Calculated properties

Compound	Space group	System	measured	Theory	Result
Zr2N2O	I4/mmm	-	-	PBEsol	bulk modulus 157 GPa
defect chalcopyrite CdAl₂S₄	-	at a pressure of 6 GPa	CdAl2S4 (I-4) at ambient pressure: volume 22.82 Å³/atom (diffraction)	PBE	volume 20.6 Å³ per atom
rhombohedral Li₂TaNbO₆	R3, no. 146	+3.6% strain applied along the [0001] axis	-	PBEsol	mean transverse strain -0.957 %
MgInS2I	P2/m	-	-	PBE+D3(BJ)	volume 26.5 Å³ per atom